Ba₂CaPdO₆ (Fm-3m, #225); r²SCAN; imaginary part of the interband dielectric function at 0.5 eV: 8.8; imaginary part of the interband dielectric function at 0.75 eV: 7.8; imaginary part of the interband dielectric function at 1 eV: 6.6; imaginary part of the interband dielectric function at 1.25 eV: 2.6; imaginary part of the interband dielectric function at 1.5 eV: 1.8; imaginary part of the interband dielectric function at 2 eV: 0.00
LaRu2GeN (Cmcm); r²SCAN; imaginary part of the interband dielectric function at 0.5 eV: 42; imaginary part of the interband dielectric function at 0.75 eV: 36; imaginary part of the interband dielectric function at 1 eV: 33; imaginary part of the interband dielectric function at 1.25 eV: 28; imaginary part of the interband dielectric function at 1.5 eV: 26; imaginary part of the interband dielectric function at 2 eV: 22
Mn₂GeS₄ (Pnma, #62); r²SCAN; bulk-to-shear modulus ratio: 2.01; longitudinal sound velocity: 5.23 km/s; transverse speed of sound: 2.86 km/s; average elastic wave velocity v_m: 3.19 km/s; characteristic Debye temperature Θ: 348 K; κ_L,min: 0.82 W/(m·K)
PmYNb₂O₈ (I-4, #82); r²SCAN; m_e*: 3.30 m₀
Y₆Au₅Zn (Cmmm, #65); r²SCAN; avg. Bader charge (Y): 1.70 e; avg. Bader charge (Au): -1.83 e; avg. Bader charge (Zn): -1.04 e
MgRhPt (Imma, #74); r²SCAN; Pt 5d contribution to N(E_F) in states per eV per Pt atom: 0.42; Rh 4d contribution to N(E_F) in states per eV per Rh atom: 0.79
CrGeTe₃ (Cmc2₁, #36); r2SCAN+rVV10; volume per atom: 27 Å³/atom [observed: CrGeTe3 (R-3): volume 27.36 Å³/atom (270 K, diffraction)]
ScMgRh₂ (P4/mmm, #123); r²SCAN; Rh-site field-gradient asymmetry parameter: 0.00
Pt₃Bi₄ (C2/m, #12); r²SCAN; C44: 22.0 GPa; C55: 22.0 GPa; C66: 33.3 GPa; C15: -2.3 GPa; C25: -2.4 GPa; C35: 4.1 GPa
NbRh3Zn2 (Cmmm); r²SCAN; imaginary part of the interband dielectric function at 0.5 eV: 50; imaginary part of the interband dielectric function at 0.75 eV: 41; imaginary part of the interband dielectric function at 1 eV: 31; imaginary part of the interband dielectric function at 1.25 eV: 24; imaginary part of the interband dielectric function at 1.5 eV: 22; imaginary part of the interband dielectric function at 2 eV: 19
Ag₄AlF₇ (C2/m, #12); r2SCAN shifted to the HSE06 gap; theoretical absorption threshold measured from the band-gap energy: 0.53 eV; direct optical absorption onset E_onset at 10 μm⁻¹: 5.34 eV; α_dir(589 nm): 0.00 per μm; ideal solar cell efficiency η (thickness L = 0.5 μm, direct absorption): 4.9 %
HgCdO2 (R-3m); r²SCAN; theoretical V(∂E_g^dir/∂V): -0.01 eV; bulk modulus (K): 80.9 GPa